Computed values

Task: estimate the r²SCAN result for MgY$_3$N (magnesium yttrium nitride) in Pm$\bar{3}$m (-1.5% biaxial strain in the (001) plane) (remark: without LO-TO splitting).
Answer: maximum zone-center phonon frequency (no LO-TO splitting) 358 cm^-1

Q: What does GGA-PBEsol give for intermetallic CoRh$_4$Ti$_5$ in P4/mmm (remark: without LO-TO splitting)?
A: The maximum zone-center phonon frequency (no LO-TO splitting) is 299 cm^-1.

Q: What does GGA-PBEsol give for ordered Si$_{0.5}$Ge$_{0.25}$Sn$_{0.25}$ in Cm (-0.5% uniaxial strain along [010]) (remark: without LO-TO splitting)?
A: The maximum zone-center phonon frequency (no LO-TO splitting) is 427 cm^-1.

Experiment gives ZnO (P63mc) a highest zone-centre phonon of 552 cm⁻¹ (the silent B1 mode, at 10 K, by inelastic neutron scattering, on a single crystal).
Task: estimate the DFT-LDA result for B3 ZnO (remark: without LO-TO splitting).
Answer: maximum zone-center phonon frequency (no LO-TO splitting) 408 cm^-1

Task: estimate the GGA-PBEsol result for orthorhombic WB (-1.2% uniaxial strain along [010]) (remark: without LO-TO splitting).
Answer: maximum zone-center phonon frequency (no LO-TO splitting) 662 cm^-1

Task: estimate the LC-ωPBE result for Na$_2$ThAs$_2$ (sodium thorium arsenide) in P$\bar{3}$m1 (-1.2% biaxial strain in the (11-20) plane) (remark: without LO-TO splitting).
Answer: maximum zone-center phonon frequency (no LO-TO splitting) 211 cm^-1

Q: What does r²SCAN give for RbLiPtF6 in P312 (remark: without LO-TO splitting)?
A: The maximum zone-center phonon frequency (no LO-TO splitting) is 592 cm^-1.

Task: estimate the MACE-MPA-0 (machine-learned potential) result for ordered Ga$_{0.5}$Al$_{0.5}$As$_{0.75}$Sb$_{0.25}$ in Cmm2 (+3% uniaxial strain along [010], other dimensions held) (remark: without LO-TO splitting).
Answer: maximum zone-center phonon frequency (no LO-TO splitting) 310 cm^-1